Nd2Fe15Al2 (R-3m) / r2SCAN / volume: 14.4 Å³/atom
Nb₃Ag₂TeS₆ (Amm2, No. 38) / r2SCAN / volume: 19.8 Å³/atom
yttrium borate (YBO₃) (Cmcm, No. 63) / r2SCAN / volume: 10.9 Å³/atom; vs lab value: volume 10.89 Å³/atom (diffraction)
KNOF₂ (Pnma, No. 62) / r2SCAN / volume: 15.7 Å³/atom
Os₃NiY₂ (P6₃/mmc, No. 194) / r2SCAN / volume: 17.3 Å³/atom
AlHf₂Si₂ (Pbam, No. 55) / r2SCAN / volume: 16.7 Å³/atom
Ti4Ir3 (P-1) / r2SCAN / volume: 14.9 Å³/atom
Rb2LiCl3 (Cmcm) / r2SCAN+rVV10 / volume: 27.3 Å³/atom
stannite copper zinc silicon sulfide (I-42m, No. 121) / r2SCAN / volume: 17.9 Å³/atom; vs lab value: Cu2ZnSiS4 (Pmn21): volume 18.26 Å³/atom (296 K, diffraction)
SrMgFe4O7 (Cc) / r2SCAN+U / volume: 12.4 Å³/atom
akimotoite (magnesium metasilicate) / r2SCAN / volume: 8.8 Å³/atom; vs lab value: volume 8.75 Å³/atom (diffraction)
Bi₆Al₂Ca₅ (Pbam, No. 55) / r2SCAN+rVV10 / volume: 30.5 Å³/atom
VTeS (C2/m, No. 12), no spin / r2SCAN+rVV10 / volume: 20.5 Å³/atom
MoYO₃ (Pnma, No. 62) / r2SCAN+U / volume: 12.4 Å³/atom
Mn₄Li₂N₃ (P2₁/c, No. 14) / r2SCAN / volume: 10.8 Å³/atom
LaIr2O6 (P-31m) / r2SCAN / volume: 13.6 Å³/atom
ScRbSe₂ (R-3m, No. 166) / r2SCAN / volume: 27.6 Å³/atom
pyrite-type PdN2 (Pa-3) / r2SCAN / volume: 10.6 Å³/atom
Cr3BO6 (Pnma) / HSE06 / volume: 9.1 Å³/atom; vs lab value: volume 9.14 Å³/atom (diffraction)
MnFe4Ge3 (Pm) / r2SCAN / volume: 13.1 Å³/atom
breyite (calcium metasilicate) (P-1, No. 2) / r2SCAN / volume: 12.5 Å³/atom; vs lab value: volume 13.23 Å³/atom (diffraction)
CaIrO3-type aluminum oxide / r2SCAN / volume: 8.2 Å³/atom; vs lab value: Al2O3 (R-3c): volume 8.50 Å³/atom (diffraction)
Ge₅Te₆ (R-3m, No. 166) / r2SCAN+rVV10 / volume: 27.0 Å³/atom
CaHfN2 (R-3m) / r2SCAN / volume: 13.0 Å³/atom